Computed values

At the HSE03 level, W2Zr3 (I4/mmm, #139) (ε_[001] = +1.6%, uniaxial) shows a calculated band gap of 0.0 eV.
At the vdW-DF-cx level, RuBaN3 (Cmcm, #63) shows a calculated band gap of 0.0 eV.
According to HSE06, TlC4O2F2 (P-1, #2) (ε_[010] = -0.75%, uniaxial) (remark: doubtful: it relaxed to a cell whose proportions differ from the given one's by over 8%) has a calculated band gap of 4.4 eV.
According to AM05, davemaoite (calcium metasilicate) (Pm-3m, #221) has a calculated band gap of 3.8 eV.
According to DSH, H2CdF4 (C2/m, #12) (at 2.5 GPa) has a calculated band gap of 10.4 eV.
At the MN12-SX level, TaMoC2 (P-6m2) shows a calculated band gap of 0.0 eV.
According to PBEsol, MnPtSe4 (C2/m) has a calculated band gap of 0.0 eV.
At the r2SCAN level, Mg4As2N (I4/mmm) shows a calculated band gap of 0.0 eV.
According to HSE06, ScBiS3 (R3c) has a calculated band gap of 2.5 eV.
According to LDA, SnTa2ZrSe8 (P2/m, #10) (ε_[010] = +1%, uniaxial) has a calculated band gap of 0.0 eV.
At the HSE06 level, Cd3ZnS4 (R-3m) shows a calculated band gap of 1.1 eV.
According to HSE12s, PdCoY2C (P4/mmm, #123) (ε_biax = +2% in the (001) plane) has a calculated band gap of 0.0 eV.
At the sX-LDA level, Na2InGaTe4 (Amm2) shows a calculated band gap of 0.8 eV.
At the HSE06+D3(BJ) level, LiH2I (P21/m, #11) shows a calculated band gap of 5.8 eV.
At the HSEsol level, ordered Ta0.5Nb0.5Pd2 (Cmmm, #65) (ε_biax = -1% in the (001) plane) shows a calculated band gap of 0.0 eV.
At the r2SCAN level, HfTi3N2 (Imma) shows a calculated band gap of 0.0 eV.
At the r2SCAN level, Hf2Zr2RuRh3 (P1) shows a calculated band gap of 0.0 eV.
According to LDA (VWN), VSiSe (P4/nmm, #129) has a calculated band gap of 0.0 eV.
At the vdW-DF3-opt2 level, rocksalt cadmium telluride (Fm-3m, #225) (ε_biax = +0.75% in the (111) plane) shows a calculated band gap of 0.0 eV. Measurements on unstrained CdTe (zincblende, F-43m) find a band gap of 1.56 eV (300 K).
At the HSE06 level, CdLiLaAs2 (P3m1, #156) (ε_biax = -1.5% in the (0001) plane) shows a calculated band gap of 1.1 eV.
At the B3PW91 level, MgTe (F-43m) (at 3 GPa) shows a calculated band gap of 3.9 eV. When MgTe (F-43m) at ambient pressure is measured, the band gap is 3.6 eV.
According to HSE06, Al3ZnCo4 (P4/mmm, #123) (same cell size and shape as Co4ZnGa3) has a calculated band gap of 0.0 eV.
At the r²SCAN+D4 level, HgCdMgSe3 (C2221, #20) (same cell size and shape as MgCdHgS3) shows a calculated band gap of 1.8 eV.
At the PBEsol level, AgSmTe2 (R-3m, #166) shows a calculated band gap of 0.0 eV.
At the HISS level, NiCoFe2Pd (P4mm, #99) shows a calculated band gap of 0.0 eV.
According to PBEsol, In16MgCa3 (Pm, #6) has a calculated band gap of 0.0 eV.
According to r2SCAN, orthorhombic perovskite lanthanum chromite (remark: not the ground state) has a calculated band gap of 1.7 eV. As measured, it has an optical gap of 3.4 eV (orthorhombic, optical measurement).
According to HSE06, V5Ge (Cmmm) (+1.5% biaxial strain in the (100) plane) has a calculated band gap of 0.0 eV.
At the HSE06 level, Al2Ir2FeMnSc2 (P-4m2, #115) shows a calculated band gap of 0.0 eV.
At the GLLB-SC level, Ga2B3N5 (Cm) shows a calculated band gap of 4.9 eV.
According to PBEsol, GaInAg2SeTe3 (Cm, #8) (Cm chemical order, 50% hetero-pairs) has a calculated band gap of 0.0 eV.
At the PBEsol level, SrCrF6 (Fm-3m) shows a calculated band gap of 0.0 eV.